Computed values

Task: estimate the PET-OMAD-S (machine-learned potential) result for a sheet of TaS2 (+1.2% biaxial strain in its plane) (remark: without LO-TO splitting).
Answer: maximum zone-center phonon frequency (no LO-TO splitting) 379 cm⁻¹

Task: estimate the PBEsol result for trigonal TiCoNiSi₆ (P3m1) (sheared by +3% between the [0001] and [112̄0] axes).
Answer: average distance from each atom to its closest neighbor 2.306 Å, shortest Si–neighbor distance in the first coordination shell 2.251 Å and distance from Si to its farthest first-shell neighbor 2.887 Å

Task: estimate the PBE+U result for tetragonal K₂V₅O₁₃ (I4mm).
Answer: mean atomic volume 17 Å³/atom

Q: What does MACE-MPA-0 (machine-learned potential) give for cubic Pb₂HfRuO₆ (Fm3̄m) (remark: without LO-TO splitting)?
A: The maximum zone-center phonon frequency (no LO-TO splitting) is 756 cm⁻¹.

Q: What does PBE give for W3Mo2 (Fmmm) (-1% biaxial strain in the (001) plane)?
A: The mean atomic volume is 16 Å³/atom.

Q: What does r²SCAN give for rock-salt HfN (Fm-3m)?
A: The mean atomic volume is 11 Å³/atom.
Experimentally, HfN (Fm-3m) has a volume of 11.53 Å³/atom (diffraction).

Task: estimate the PBE result for cubic Li₂HgBi (F4̄3m).
Answer: mean atomic volume 23 Å³/atom

Task: estimate the PBE result for Cs2BrI (P4/mmm) (-1.5% biaxial strain in the (001) plane, other dimensions held).
Answer: strain energy per atom 1.989 meV/atom and mean biaxial stress (tension positive) -0.454 GPa

Task: estimate the PBE+U result for Li4Cr3FeO8 (C2).
Answer: largest local spin magnetic moment μ_spin 4.260 Bohr magnetons

Task: estimate the HSE06@PBE result for tetragonal ordered Ba₀.₅Ca₀.₅FCl (P4mm) (uniaxial strain ∥ [001]: -0.8%).
Answer: computed energy gap 6.5 eV

Task: estimate the LDA result for ZrSiN2O (Cc).
Answer: mean atomic volume 15 Å³/atom

Task: estimate the SevenNet-l3i5 (machine-learned potential) result for hexagonal AgRu₃Si₂ (P6/mmm).
Answer: C44 73.20 GPa

Task: estimate the PBE+D2 result for MnPTe3 (C2/m).
Answer: DOS within ~0.2 eV of EF 0.412 states/eV per atom and largest local spin magnetic moment μ_spin 2.632 Bohr magnetons

Task: estimate the PET-OMat-S (machine-learned potential) result for cubic InN.
Answer: formation energy per atom 0.0 eV per atom
Experiment gives InN (P63mc) a formation enthalpy of -4.8 kcal/mol, or -0.104 eV/atom (298 K).

Q: What does r²SCAN give for a 2D sheet of ordered Sn₀.₅Si₀.₅SSe (strained +3% along both in-plane axes) (remark: doubtful)?
A: The VBM depth below vacuum is 6.6 eV.

Q: What does revPBE give for cubic Mo₂Co (Fm3̄m) (remark: not the ground state; doubtful)?
A: The largest local spin magnetic moment μ_spin is 0.701 Bohr magnetons.